formula  symmetry  case  method  result  measured
La5Ag4Cd  P4/mmm, No. 123  +1% (001) biaxial strain  GGA-PBEsol  DOS within ~0.2 eV of E_F 1.125 states/eV per atom; mean in-plane stress σ_∥ (positive = tensile) 0.326 GPa  -
OsAg2CuO4  P2/m, No. 10  -  GGA-PBEsol  DOS within ~0.2 eV of E_F 0.493 states/eV per atom  -
MoCuAl2  P4/mmm, No. 123  +2.4% (100) biaxial strain  GGA-PBEsol  DOS within ~0.2 eV of E_F 0.640 states/eV per atom; average Fermi velocity 3.454 10⁵ m/s; strain-induced change in total energy 8.187 meV/atom; mean in-plane stress σ_∥ (positive = tensile) 3.737 GPa  -
UAsTe  P4/nmm, No. 129  -  r²SCAN  DOS within ~0.2 eV of E_F 0.971 states/eV per atom; spin polarisation of the electronic states near the Fermi level 85.40 %; Hill-averaged shear modulus G_H 39.74 GPa; Young's modulus (Voigt–Reuss–Hill average) 100.2 GPa; C11 124.5 GPa; C12 49.78 GPa  -
TiCrP8  C2, No. 5  -  vdW-DF2  DOS within ~0.2 eV of E_F 0.389 states/eV per atom; spin polarisation of the electronic states near the Fermi level -48.97 %; maximum site-projected spin moment 0.992 μ_B  -
BaLaFeTaO6  I-4, No. 82  -1.6% axial strain in the [100] direction  PBEsol+SOC  DOS within ~0.2 eV of E_F 0.396 states/eV per atom; maximum site-projected spin moment 3.560 μ_B; largest single-atom μ_orb (magnitude) 0.122 μ_B  -
WAg  Pm-3m, No. 221  external pressure of 6 GPa  r²SCAN  DOS within ~0.2 eV of E_F 1.156 states/eV per atom; average Fermi velocity 4.013 10⁵ m/s  -
TaZr2C  Cmmm, No. 65  -  vdW-DF-C09  DOS within ~0.2 eV of E_F 0.570 states/eV per atom; average Fermi velocity 3.687 10⁵ m/s  -
PdAu6In  I4/mmm  -  HISS+SOC  DOS within ~0.2 eV of E_F 0.232 states/eV per atom  -
CaMgAl4  F-43m, No. 216  -  r²SCAN  DOS within ~0.2 eV of E_F 0.392 states/eV per atom; Hill-averaged shear modulus G_H 28.70 GPa; Young's modulus (Voigt–Reuss–Hill average) 74.87 GPa; C11 108.5 GPa; C12 41.41 GPa; C44 25.84 GPa  -
Ti4CoAl3  Cm, No. 8  -1% (001) biaxial strain  r²SCAN  DOS within ~0.2 eV of E_F 0.900 states/eV per atom; strain-induced change in total energy 1.627 meV/atom; mean in-plane stress σ_∥ (positive = tensile) -1.561 GPa  -
LaFeO3  Imma  -0.8% biaxial strain in the (001) plane  GGA-PBEsol  DOS within ~0.2 eV of E_F 0.541 states/eV per atom; spin polarisation of the electronic states near the Fermi level -64.72 %; maximum site-projected spin moment 2.410 μ_B  unstrained LaFeO3 (Pnma): ordered moment = 4.4 μB (for Fe, 110 K, neutron powder diffraction)